Computed values

trigonal ordered SnS$_{0.5}$Se$_{1.5}$ (P3m1, #156), S$_\text{Sn}^{×}$ center (next to 6 Se), periodic cell with 24 atoms | LDA | theoretical maximum gap around the Fermi energy 0.465 eV | theoretical energy separation between the highest filled and lowest empty states 0.465 eV
alpha-Si$_{3}$N$_{4}$ (P31c, #159), v$_\text{Si}^{×}$ center (site 2 of 2), periodic cell with 28 atoms | PBE | theoretical maximum gap around the Fermi energy 3.571 eV | theoretical energy separation between the highest filled and lowest empty states 0.000 eV; vs expt.: undoped Si3N4 (P31c): optical gap = 5.6 eV (powder, diffuse reflectance edge)
tetragonal ordered Zr$_{0.5}$Ti$_{0.5}$O$_{2}$ (I$\bar{4}$m2, #119), (100) face, film thickness 5.9 Å | PET-MAD-S 1.6 (machine-learned potential) | surface energy per unit area 0.90 J m⁻²
orthorhombic Si$_{2}$N$_{2}$O (Cmc2$_{1}$, #36), (010) face, film thickness 5.5 Å | HSE06 | theoretical band gap E$_{g}$ 3.92 eV